First-principles data

At the SevenNet-0 (machine-learned potential) level, the (100) PtNiGeSi surface (space group Pmn2_1, #31) (3.6 Å thick) shows a surface energy γ of 1.03 J m⁻². According to DFT (PBE), the (100) surface of PtNiSi2 (space group Pmn21) (10.6 Å film) has a surface energy γ of 1.57 J m⁻². At the DFT (PBE) level, potassium lanthanum hafnium oxide (KLaHf2O6) (space group I-42m, #121) (remark: doubtful: it includes the strain energy of another functional's geometry) shows a formation energy per atom of -3.31 eV atom⁻¹. At the MS2 level, the (001) scheelite-type RbTcO4 surface (space group I4_1/a, #88) (9.8 Å thick) shows a calculated band-gap energy of 3.83 eV. According to PBE+D3(BJ), a chlorine dopant on a tellurium site (ClTe) (site 3 of 4) in MoTe4Br (space group P-1, #2) (1 of 16 replaced) has a unit-cell edge length a of 6.668 Å, a unit cell dimension b of 7.725 Å, a c lattice constant of 7.677 Å, a mean dopant-site bond length (CN = 3) of 2.760 Å and a lattice volume change on a per-atom basis of -0.988 %. At the DFT (PBEsol) level, the (010) In3P2Sb surface (space group Imm2, #44) (19.4 Å thick) shows an average nearest-neighbour interatomic distance of 2.581 Å, a vertical distance between the film's topmost and bottommost nuclei of 17.70 Å and a separation of the closest pair of atoms of 2.533 Å. At the DFT (PBEsol) level, nickel boride (NiB) (space group Cmcm, #63) shows a cell volume per atom of 7.8 Å3/atom. Measurements on NiB (Cmcm) find a volume of 8.02 Å³/atom (diffraction). According to DFT (PBEsol), a neutral vacancy on the nitrogen sublattice (VN) (site 4 of 4) in hafnium nitride (Hf8N5) (space group P-4m2, #115) (supercell of 26 atoms, under nitrogen-rich conditions) has an E_form of 3.44 eV. According to DFT (PBEsol), the (10-10) Zr2CN surface (space group R-3m, #166) (4.7 Å thick) has an average nearest-neighbour interatomic distance of 2.111 Å, a vertical distance between the film's topmost and bottommost nuclei of 4.704 Å and a separation of the closest pair of atoms of 2.013 Å. According to DFT (PBE), the Ti-Nb-Ru compound TiNbRu2 (space group P4/mmm, #123) has a calculated band-gap energy of 0.00 eV. According to PET-MAD-S 1.6 (machine-learned potential), hafnium palladium silicide (HfPdSi) (space group Pnma, #62) has a cell volume per atom of 16.0 Å3/atom. Experiment gives HfPdSi (Pnma) a volume of 16.05 Å³/atom (diffraction). At the r2SCAN meta-GGA level, Pb4S3O (space group Pm) (remark: doubtful: it includes the strain energy of another functional's geometry) shows a formation energy per atom of -0.71 eV atom⁻¹. According to r2SCAN meta-GGA, a chlorine dopant on a selenium site (ClSe) in Mg4P2Se (space group P4/mmm, #123) (1 of 4 replaced) has a substitution energy of -1.17 eV. At the PET-OMAD-S (machine-learned potential) level, a neutral vacancy on the carbon sublattice (VC) in Nb2CSn MAX phase (pure-element reservoirs, 32-atom supercell) shows an E_form of 2.32 eV. According to vdW-DF2, the (10-10) w-BN surface (6.6 Å thick) has a conduction band minimum below the vacuum level of 1.53 eV. Experimentally, BN (cubic, F-43m) has an electron affinity of -0.3 eV. At the DFT (PBEsol) level, rhodium iridium oxide (RhIrO4) (space group Cmmm, #65) (remark: without LO-TO splitting) shows a highest phonon wavenumber at q = 0 (without LO–TO splitting) of 758 cm^-1.